Within DFT-PBE, Ba<sub>2</sub>ZrTiO<sub>6</sub> (barium zirconium titanium oxide) (P4mm, #99) is found to have a lattice parameter a of 5.797 Å, a c-axis lattice parameter of 4.235 Å, a mass density of 5.946 g/cm^3 and an avg. NN distance r<sub>NN</sub> of 2.153 Å.
NbSiC<sub>2</sub> (P3m1, #156) (-2.4% biaxial strain in the (0001) plane) was studied in DFT-PBE, where its lattice parameter a equals 3.141 Å, its c-axis lattice parameter equals 11.19 Å, its mass density equals 5.040 g/cm^3, its avg. NN distance r<sub>NN</sub> equals 1.956 Å, its shortest C–neighbor distance in the first coordination shell equals 1.900 Å and its largest C–ligand distance in the first coordination shell equals 2.078 Å.
Within DFT (r2SCAN), Al<sub>5</sub>P<sub>4</sub>As (I-4, #82) is found to have a lattice parameter a of 8.714 Å, a c-axis lattice parameter of 5.512 Å, a mass density of 2.648 g/cm^3, an avg. NN distance r<sub>NN</sub> of 2.378 Å, a shortest Al–neighbor distance in the first coordination shell of 2.370 Å and a largest Al–ligand distance in the first coordination shell of 2.443 Å.
Within DFT-PBEsol, Sc4InAl2GaN8 (P2/m) (+1% uniaxial strain along [010]) is found to have a lattice parameter a of 5.366 Å, a b-axis lattice constant of 3.116 Å, a c-axis lattice parameter of 10.25 Å, a mass density of 5.216 g/cm^3, an avg. NN distance r<sub>NN</sub> of 2.144 Å and a shortest N–neighbor distance in the first coordination shell of 2.086 Å.
Within DFT-PBE, Pb<sub>3</sub>ZrSn<sub>2</sub>O<sub>9</sub> (lead zirconium tin oxide) (P-3m1, #164) is found to have a lattice parameter a of 5.862 Å, a c-axis lattice parameter of 7.187 Å, a mass density of 8.495 g/cm^3 and an avg. NN distance r<sub>NN</sub> of 2.215 Å.
GdTiB<sub>3</sub>C (Pbam, #55) was studied in PBE+U, where its lattice parameter a equals 5.796 Å, its b-axis lattice constant equals 11.54 Å and its c-axis lattice parameter equals 3.684 Å.
the W-Mo compound W<sub>2</sub>Mo<sub>3</sub> (C2/m, #12) (-0.75% uniaxial strain along [100]) was studied in DFT (r2SCAN), where its lattice parameter a equals 10.02 Å, its b-axis lattice constant equals 3.166 Å, its c-axis lattice parameter equals 7.059 Å, its mass density equals 13.82 g/cm^3, its avg. NN distance r<sub>NN</sub> equals 2.727 Å and its shortest W–neighbor distance in the first coordination shell equals 2.726 Å.
Mg<sub>4</sub>SiGe (P4/mmm, #123) was studied in DFT-PBE, where its lattice parameter a equals 4.517 Å, its c-axis lattice parameter equals 6.381 Å, its mass density equals 2.524 g/cm^3, its avg. NN distance r<sub>NN</sub> equals 2.762 Å, its shortest Ge–neighbor distance in the first coordination shell equals 2.770 Å and its largest Ge–ligand distance in the first coordination shell equals 2.770 Å.
Within DFT-PBEsol, Rb<sub>2</sub>WO<sub>4</sub> (rubidium tungsten oxide) (C2/m, #12) (+0.75% biaxial strain in the (001) plane) is found to have a lattice parameter a of 12.86 Å, a b-axis lattice constant of 6.296 Å, a c-axis lattice parameter of 7.818 Å, a mass density of 4.898 g/cm^3, an avg. NN distance r<sub>NN</sub> of 2.076 Å and a shortest O–neighbor distance in the first coordination shell of 1.782 Å. When Rb2WO4 (C2/m) is measured, a = 12.834, b = 6.283, c = 7.851 Å (290 K, neutron powder diffraction, on the paper's own axes).
YSc<sub>4</sub>N<sub>5</sub> (yttrium scandium nitride) (Immm, #71) was studied in DFT-PBE, where its lattice parameter a equals 3.243 Å, its b-axis lattice constant equals 4.612 Å, its c-axis lattice parameter equals 16.26 Å, its mass density equals 4.626 g/cm^3 and its avg. NN distance r<sub>NN</sub> equals 2.257 Å.
Ta2O5 (Pmmn) (+2.25% biaxial strain in the (010) plane) was studied in DFT-PBE, where its lattice parameter a equals 3.957 Å, its b-axis lattice constant equals 12.89 Å, its c-axis lattice parameter equals 3.993 Å, its mass density equals 7.205 g/cm^3, its avg. NN distance r<sub>NN</sub> equals 1.908 Å and its shortest Ta–neighbor distance in the first coordination shell equals 1.840 Å. As measured, unstrained Ta2O5 (phase not stated) has a density of 8.2 g/cm³ (printed as specific gravity).
Within DFT (r2SCAN), BaSrZr<sub>2</sub>O<sub>6</sub> (barium strontium zirconium oxide) (Pmm2, #25) (+1.5% biaxial strain in the (001) plane) is found to have a lattice parameter a of 4.238 Å, a b-axis lattice constant of 8.475 Å, a c-axis lattice parameter of 4.146 Å, a mass density of 5.612 g/cm^3, an avg. NN distance r<sub>NN</sub> of 2.257 Å and a largest O–ligand distance in the first coordination shell of 2.149 Å.
Co<sub>3</sub>O<sub>4</sub> (cobalt oxide) (Fd-3m, #227) was studied in DFT-PBEsol, where its lattice parameter a equals 7.981 Å, its mass density equals 6.292 g/cm^3 and its avg. NN distance r<sub>NN</sub> equals 1.899 Å. In experiments on Co3O4 (Fd-3m), a = 8.083 Å (spinel) and the density is 6.07 g/cm³ (cubic, 298 K).
Within DFT-PBEsol, GeSi4 (R3m) is found to have a lattice parameter a of 3.873 Å, a c-axis lattice parameter of 47.40 Å, a mass density of 2.993 g/cm^3, an avg. NN distance r<sub>NN</sub> of 2.360 Å, a shortest Si–neighbor distance in the first coordination shell of 2.348 Å and a largest Si–ligand distance in the first coordination shell of 2.401 Å.
Within DFT-PBE, FeZnSb<sub>4</sub> (iron zinc antimonide) (P2<sub>1</sub>/c, #14) is found to have a lattice parameter a of 10.11 Å, a b-axis lattice constant of 8.571 Å, a c-axis lattice parameter of 8.772 Å and a conventional-cell β of 102.8 °.
YFe<sub>4</sub>As<sub>2</sub> (yttrium iron arsenide) (P4<sub>2</sub>/mnm, #136) was studied in DFT-PBE, where its lattice parameter a equals 7.255 Å and its c-axis lattice parameter equals 3.834 Å.
Within DFT (r2SCAN), Co<sub>4</sub>GeSi<sub>3</sub> (R3, #146) (+0.5% biaxial strain in the (0001) plane) is found to have a lattice parameter a of 6.285 Å, a c-axis lattice parameter of 7.685 Å, a mass density of 7.439 g/cm^3, an avg. NN distance r<sub>NN</sub> of 2.311 Å, a shortest Co–neighbor distance in the first coordination shell of 2.302 Å and a largest Co–ligand distance in the first coordination shell of 2.765 Å.
NbOCl3 (P42/mnm) (at 3 GPa) was studied in r²SCAN+D3(BJ), where its lattice parameter a equals 10.36 Å, its c-axis lattice parameter equals 3.769 Å, its mass density equals 3.535 g/cm^3, its avg. NN distance r<sub>NN</sub> equals 2.174 Å, its shortest O–neighbor distance in the first coordination shell equals 1.901 Å and its largest O–ligand distance in the first coordination shell equals 1.901 Å. In experiments on NbOCl3 (P42/mnm) at ambient pressure, the density is 3.05 g/cm³. In experiments on NbOCl3 (tetragonal, P42/mnm) at ambient pressure, a = 10.87, c = 3.96 Å.
LuF<sub>3</sub> (lutetium fluoride) (P-3m1, #164) was studied in DFT-PBE (remark: doubtful), where its lattice parameter a equals 3.873 Å, its c-axis lattice parameter equals 4.252 Å, its avg. NN distance r<sub>NN</sub> equals 2.204 Å, its shortest Lu–neighbor distance in the first coordination shell equals 2.126 Å and its largest Lu–ligand distance in the first coordination shell equals 2.281 Å.
Within DFT-PBEsol, ZnSiN2 (R3m) (+2.4% biaxial strain in the (0001) plane) is found to have a lattice parameter a of 3.132 Å, a c-axis lattice parameter of 15.30 Å, a mass density of 4.655 g/cm^3, an avg. NN distance r<sub>NN</sub> of 1.795 Å, a shortest Zn–neighbor distance in the first coordination shell of 1.948 Å and a largest Zn–ligand distance in the first coordination shell of 2.101 Å.
Within DFT-PBE, the Cu-Co compound CuCo<sub>7</sub> (P4/mmm, #123) (-0.5% biaxial strain in the (001) plane) is found to have a lattice parameter a of 2.479 Å, a c-axis lattice parameter of 14.28 Å, a mass density of 9.008 g/cm^3, an avg. NN distance r<sub>NN</sub> of 2.470 Å, a shortest Co–neighbor distance in the first coordination shell of 2.460 Å and a largest Co–ligand distance in the first coordination shell of 2.570 Å.
Ge was studied in DFT-PBEsol, where its lattice parameter a equals 5.688 Å, its mass density equals 5.243 g/cm^3, its avg. NN distance r<sub>NN</sub> equals 2.463 Å and its closest interatomic contact involving germanium equals 2.463 Å. In experiments on it, a = 5.646 Å (298 K) and the density is 5.3267 g/cm³ (diamond, 300 K).
Within DFT-PBE, Ta (Im-3m) (at 10 GPa) is found to have a lattice parameter a of 3.267 Å, a mass density of 17.23 g/cm^3, an avg. NN distance r<sub>NN</sub> of 2.830 Å, a shortest Ta–neighbor distance in the first coordination shell of 2.830 Å, a largest Ta–ligand distance in the first coordination shell of 2.830 Å and a volumetric change of -4.575 %. In experiments on Ta (bcc, Im-3m) at ambient pressure, a = 3.303 Å (85 K, powder X-ray diffraction) and the density is 16654 kg/m³ (293 K).
Within DFT (r2SCAN), Nb<sub>2</sub>InC MAX phase (P6<sub>3</sub>/mmc, #194) (+0.75% biaxial strain in the (11-20) plane) is found to have a lattice parameter a of 3.196 Å, a c-axis lattice parameter of 14.55 Å, a mass density of 8.114 g/cm^3, an avg. NN distance r<sub>NN</sub> of 2.407 Å, a shortest In–neighbor distance in the first coordination shell of 3.060 Å and a largest In–ligand distance in the first coordination shell of 3.196 Å. Experimentally, unstrained Nb2InC (P63/mmc) has a = 3.172, c = 14.37 Å (powder) and a density of 8.3 g/cm³ (theoretical density from lattice parameters).
Within DFT-PBEsol, Ta<sub>3</sub>VO<sub>10</sub> (tantalum vanadium oxide) (Pm, #6) (+1.6% biaxial strain in the (001) plane) is found to have a lattice parameter a of 3.941 Å, a b-axis lattice constant of 3.851 Å, a c-axis lattice parameter of 12.55 Å, a mass density of 6.573 g/cm^3, an avg. NN distance r<sub>NN</sub> of 1.849 Å and a shortest Ta–neighbor distance in the first coordination shell of 1.841 Å.
the Co-Pd compound CoPd (Cmmm, #65) (+2% uniaxial strain along [001]) was studied in DFT-PBEsol, where its lattice parameter a equals 5.211 Å, its b-axis lattice constant equals 10.42 Å, its c-axis lattice parameter equals 3.746 Å, its mass density equals 10.79 g/cm^3, its avg. NN distance r<sub>NN</sub> equals 2.522 Å and its shortest Co–neighbor distance in the first coordination shell equals 2.491 Å.
Within rev-vdW-DF2, FeVN2Br2 (P-6m2) is found to have a lattice parameter a of 3.255 Å, a c-axis lattice parameter of 10.89 Å, a mass density of 4.896 g/cm^3 and an avg. NN distance r<sub>NN</sub> of 2.102 Å.
TaNbCo6 (P4/mmm) (+2.4% uniaxial strain along [001]) was studied in DFT-PBE, where its lattice parameter a equals 3.605 Å, its c-axis lattice parameter equals 7.437 Å, its mass density equals 10.78 g/cm^3, its avg. NN distance r<sub>NN</sub> equals 2.549 Å, its shortest Nb–neighbor distance in the first coordination shell equals 2.549 Å and its largest Nb–ligand distance in the first coordination shell equals 2.588 Å.
Bi<sub>2</sub>FeAlO<sub>6</sub> (bismuth iron aluminum oxide) (R-3, #148) was studied in DFT-PBE, where its lattice parameter a equals 5.581 Å, its c-axis lattice parameter equals 13.31 Å, its mass density equals 8.283 g/cm^3, its avg. NN distance r<sub>NN</sub> equals 2.041 Å, its shortest O–neighbor distance in the first coordination shell equals 1.936 Å and its largest O–ligand distance in the first coordination shell equals 2.065 Å.
Within DFT-PBEsol, SnSi4C5 (Imm2) (+0.5% biaxial strain in the (001) plane) is found to have a lattice parameter a of 3.182 Å, a b-axis lattice constant of 15.99 Å, a c-axis lattice parameter of 4.470 Å, a mass density of 4.252 g/cm^3, an avg. NN distance r<sub>NN</sub> of 1.909 Å and a shortest Sn–neighbor distance in the first coordination shell of 2.111 Å.
Cd<sub>2</sub>Zn<sub>2</sub>S<sub>3</sub>Se (P3m1, #156) (+1% uniaxial strain along [0001]) was studied in DFT-PBEsol, where its lattice parameter a equals 3.980 Å, its c-axis lattice parameter equals 13.30 Å, its mass density equals 4.829 g/cm^3, its avg. NN distance r<sub>NN</sub> equals 2.421 Å, its shortest Se–neighbor distance in the first coordination shell equals 2.445 Å and its largest Se–ligand distance in the first coordination shell equals 2.453 Å.
CdMnGeO<sub>4</sub> (Imma, #74) (+2.4% biaxial strain in the (001) plane) was studied in DFT-PBEsol, where its lattice parameter a equals 6.164 Å, its b-axis lattice constant equals 6.299 Å, its c-axis lattice parameter equals 8.782 Å, its mass density equals 5.921 g/cm^3, its avg. NN distance r<sub>NN</sub> equals 1.986 Å and its shortest O–neighbor distance in the first coordination shell equals 1.861 Å.